When CdSe [P3221] is calculated with DFT (r2SCAN), the cell volume per atom is 25 Å³/atom. As measured, CdSe (P63mc) has a volume of 28.05 Å³/atom (diffraction). When rhombohedral ZnIrF6 [R-3, rhombohedral] is calculated with DFT (r2SCAN), the calculated energy band gap is 0.5 eV. When the orthorhombic K3In4Bi4(001) surface [Immm, orthorhombic] is calculated with r2SCAN+rVV10, the surface energy per unit area is 0.4 J/m². We ran DFT (r2SCAN) on tetragonal PrFe4B4 [P42/n, tetragonal] and found that its modulus of elasticity in shear is 110 GPa and its modulus of elasticity is 268 GPa. When the orthorhombic lithium zinc orthophosphate(100) surface [Pna21, orthorhombic] is calculated with DFT (r2SCAN), the ionization energy is 6.8 eV. When the wurtzite-derived Mg2PN3(110) surface is calculated with DFT (r2SCAN), the surface energy per unit area is 1.9 J/m². We ran full matrix elements in PBEsol, on HSE06's bands on FeSi-type ruthenium monosilicide and found that its μn computed using full matrix elements is 9 cm²/(V s). When orthorhombic strontium hafnium oxide [Pnma, orthorhombic] is calculated with r2SCAN+rVV10, the enthalpy of formation is -3.7 eV per atom. Experiment gives it a formation enthalpy of -426.26 kcal/mol, or -3.6969 eV/atom (298 K). We ran DFT (r2SCAN) on cubic Nb3Al2C [P4132, cubic] and found that its λ⟨ω²⟩ (r2SCAN, with any SOC correction) is 281 meV² and its ω_log is 25.3 meV. When tetragonal SrCu2GeS4 [I-42m, tetragonal] is calculated with r2SCAN+rVV10, the enthalpy of formation is -0.9 eV per atom. We ran r2SCAN, by a search for non-collinear orders on LiCoMnO4 [Imma] and found that its total magnetization from a noncollinear calculation is 0.00 μB per formula unit. We ran DFT (r2SCAN) on monoclinic Pd5Se [C2/m, monoclinic] and found that its cell volume per atom is 15 Å³/atom. When cubic thallium manganese trifluoride [Pm-3m, cubic] is calculated with DFT (r2SCAN), the calculated energy band gap is 2.6 eV. We ran DFT (r2SCAN) on anti-CdI2-type disilver monofluoride and found that its cell volume per atom is 15 Å³/atom. Measurements on it find a volume of 14.56 Å³/atom (diffraction). When Mg2NCl [R-3m] is calculated with DFT (r2SCAN), the ρ is 2.92 g cm⁻³, the energy relative to the most stable decomposition products is 5 meV atom⁻¹ and the cohesive energy per atom is 3.76 eV per atom. We ran DFT (r2SCAN) on cubic ordered VW0.5Mo0.5 [F-43m, cubic] and found that its bulk elastic modulus is 245 GPa.